Within r2SCAN+rVV10, H6NaO6Ru (R-3) is found to have a calculated band gap of 1.07 eV.
Within r2SCAN+U, YCoB2O6 (P21/c) is found to have a density of 4.97 g/cm³.
As measured, CdTe (F-43m) has a band gap of 1.5 eV (bulk). As measured, CdTe (cubic, F-43m) has a density of 5.86 g/cm³. As measured, CdTe (phase not stated) has a band gap of 1.5 eV (bulk crystal). Within HSE06+D3, CdTe (Pbam) is found to have a calculated least direct gap of 1.70 eV, a calculated band gap with spin-orbit coupling of 1.44 eV, a density of 6.05 g/cm³ and an energy above competing phases of 31 meV/atom.
EuRbS2 (R-3m) was studied in the Hubbard-I limit (on PBEsol, with multiplets scaled to measurement), where its charge-transfer energy from the filled bands to the 4f shell equals 1.46 eV and its valence of the lanthanide in the Hubbard-I limit equals 3.
Within r2SCAN+rVV10, Ag2Nb2S5 (Cmcm) is found to have a formation energy of -0.73 eV per atom.
LaRuF7 (P212121) was studied in r2SCAN+rVV10, where its volume equals 12.9 Å³ per atom.
Experiment gives Sb2SnZn (sphalerite, F-43m) a density of 5.67 g/cm³. Sb2SnZn (R3m) was studied in r2SCAN+rVV10, where its density equals 5.73 g/cm³, its energy above competing phases equals 30 meV/atom, its cohesive energy equals 2.74 eV/atom and its states at Fermi level equals 0.08 per eV per atom.
BO6ScSiSr (P21/c) was studied in r²SCAN, where its electronic permittivity by r2SCAN equals 3.36.
Within r2SCAN+U, FeMg7O14V6 (P-1) is found to have a largest atomic moment of 3.43 μB, a magnetisation of 0.00 T and a lead of parallel spins over the best other order of -217 meV per magnetic atom.
Within r²SCAN, Au2ScRuO6 (P2/m) is found to have a volume of 12.9 Å³ per atom.
Within DFT (HSE06), CoV2O4 (I41/amd) (start: HSE06) is found to have a band gap of the HSE06 run from which G0W0 starts of 2.70 eV.
The (111) surface of Ba2PaVO6 (Fm-3m) was studied in r²SCAN, where its surface energy equals 1.10 J/m².
Within r2SCAN0, Cl3LiRa (Pnma) is found to have a calculated band gap of 7.70 eV.
NbO3Rb (R-3c) was studied in r²SCAN, where its net magnetic moment equals 0.00 μB per atom.
Within r2SCAN+U, by a search for non-collinear orders, CuO6Ru2 (Pbcn) is found to have a net moment with spins free to turn of 0.00 μB per formula unit.
Within r2SCAN+DMFT at 600 K with a fixed double counting, paramagnetic, CoFeGa2 (P4/mmm) is found to have a paramagnet's gap by DMFT of 0.0 eV, a largest instantaneous local moment along one axis by DMFT of 1.83 μB and a paramagnet's largest lasting local moment along one axis by DMFT of 0.57 μB.
Within RPBE against the same structure relaxed again, BaO4S (P6222) (compare: structure) is found to have an energy in RPBE above the lower structure in its try's report of 3 meV per atom.
As2Ca2Cl2MgZn (R3m) was studied in HSE06, where its calculated least direct gap equals 2.18 eV, its density equals 3.19 g/cm³ and its energy above competing phases equals 11 meV/atom.
a (40-1)-oriented InSbSn3 surface (C2/m) was studied in r2SCAN+rVV10, where its surface energy equals 0.68 J/m².
O7TiW2 (P-1) was studied in r2SCAN+U+rVV10, where its largest atomic moment equals 0.45 μB, its magnetisation equals 0.21 T and its lead of parallel spins over the best other order equals 8 meV per magnetic atom.
CuIn5S8 (F-43m) was studied in the RPA on formation and cohesion (on r2SCAN's orbitals), where its cohesive energy by the RPA equals 3.41 eV per atom and its formation energy by the RPA equals -0.73 eV per atom.
GaNbV2 (P42/mmc) was studied in r²SCAN, where its bulk modulus equals 137 GPa.
Within r²SCAN, Sr2IrO5 (Pna21) is found to have a net magnetic moment of 0.00 μB per atom.
Within r2SCAN+rVV10, NbO4Se (Pnma) is found to have a net magnetic moment of 0.00 μB per atom.